{"compound": "LiHIBr", "space_group": "Cm", "method": "r²SCAN", "mean high-frequency relative permittivity": 2.940, "long-wavelength refractive index n_∞ averaged over polarisation directions": 1.715}
{"compound": "Na2HgSnSe2S2", "space_group": "C2", "method": "r²SCAN", "effective mass of electrons [m₀]": 0.27}
{"compound": "ScRhZn4", "space_group": "F-43m", "method": "r²SCAN", "remark": "doubtful", "mean high-frequency relative permittivity": 27.27, "long-wavelength refractive index n_∞ averaged over polarisation directions": 5.222}
{"compound": "Cs2SeSO5", "space_group": "P1", "method": "LDA", "remark": "doubtful", "orientationally averaged effective hole mass (harmonic average) [m₀]": 5.643}
{"compound": "Ti2AgAl3", "space_group": "P3m1", "method": "r²SCAN", "ρ_0λ along c [10⁻¹⁶ Ω m²]": 19.51}
{"compound": "Rb2AuBr", "space_group": "R3m", "system": "on the lattice of Rb2AuI", "method": "sX-LDA", "calculated band gap E_g [eV]": 2.36}
{"compound": "Nb6RhAu", "space_group": "Pm-3", "method": "LAK", "remark": "doubtful: it includes the strain energy of another functional's geometry", "formation energy per atom [eV per atom]": -0.15}
{"compound": "CaRhNiSn2", "space_group": "I-4m2", "method": "SOGGA", "D(E) averaged from about 0.2 eV below to about 0.2 eV above E_F [states/eV per atom]": 0.671}
{"compound": "InAl3P3As", "space_group": "Amm2", "method": "GFN1-xTB (tight binding)", "mean atomic volume [Å³/atom]": 22.7}
{"compound": "InAlPSb", "space_group": "Pmc21", "method": "MS1", "formation energy per atom [eV per atom]": -0.27}
{"compound": "hcp Ru", "system": "+2% uniaxial strain along [1-100], other dimensions held", "method": "PBEsol", "remark": "without LO-TO splitting", "highest phonon wavenumber at q = 0 (without LO–TO splitting) [cm⁻¹]": 257}
{"compound": "Pt4NiAu", "space_group": "P4/mmm", "method": "EAM (force field)", "remark": "without LO-TO splitting", "highest phonon wavenumber at q = 0 (without LO–TO splitting) [cm⁻¹]": 229}
{"compound": "MgTiO3", "space_group": "C2/m", "method": "r2SCAN+rVV10", "calculated minimum vertical band gap [eV]": 4.317, "experiment": "MgTiO3 (geikielite, R-3): band gap 3.7 eV"}
{"compound": "Ca2Al3GaTe8", "space_group": "Pm", "method": "HSE06", "calculated minimum vertical band gap [eV]": 1.956}
{"compound": "BaZnO2", "space_group": "Cmcm", "system": "-0.5% biaxial strain in the (001) plane", "method": "PET-OMAD-S (machine-learned potential)", "mean atomic volume [Å³/atom]": 15.1, "experiment": "unstrained BaZnO2 (P3121): volume 17.00 Å³/atom (diffraction)"}
{"compound": "HfPd2Ni", "space_group": "I4/mmm", "method": "PET-OMat-S (machine-learned potential)", "bulk modulus [GPa]": 173}
{"compound": "B2BrI5", "space_group": "Pm", "method": "PBEsol+D3(BJ)", "effective mass of electrons [m₀]": 1.19}
{"compound": "Cs2SrMg2S4", "space_group": "C2/m", "system": "+1.6% biaxial strain in the (001) plane", "method": "DD-PBE0", "calculated band gap E_g [eV]": 4.50}
{"compound": "Sc3SeTe2", "space_group": "Immm", "method": "HSE06", "lowest optical-branch frequency at the BZ center (negative for an imaginary mode) [cm⁻¹]": 53.75}
{"compound": "SrMgAuSi2", "space_group": "I-4m2", "method": "HSE06", "remark": "without LO-TO splitting", "highest phonon wavenumber at q = 0 (without LO–TO splitting) [cm⁻¹]": 417}
{"compound": "ZrAgPdAu", "space_group": "Pmmm", "method": "r2SCAN+SOC", "mean atomic volume [Å³/atom]": 17.9}
{"compound": "LuHfZr2", "space_group": "Cmmm", "method": "r²SCAN", "D(E) averaged from about 0.2 eV below to about 0.2 eV above E_F [states/eV per atom]": 1.420, "avg. Fermi velocity v_F [10⁵ m/s]": 3.504, "ħω_p (directional average) [eV]": 4.861, "ρ_0λ averaged over transport directions [10⁻¹⁶ Ω m²]": 8.491}
{"compound": "Al2NP", "space_group": "P3m1", "method": "HSE06", "remark": "doubtful: the gap is so narrow that the bands may be inverted", "effective mass of electrons [m₀]": 0.23}
{"compound": "alpha-B", "space_group": "R-3m", "system": "at 5 GPa", "method": "PBEsol", "calculated minimum vertical band gap [eV]": 1.555, "experiment": "B (amorphous): smallest direct gap 1.38 eV (film, from spectral dependence of imaginary permittivity, optical constants)"}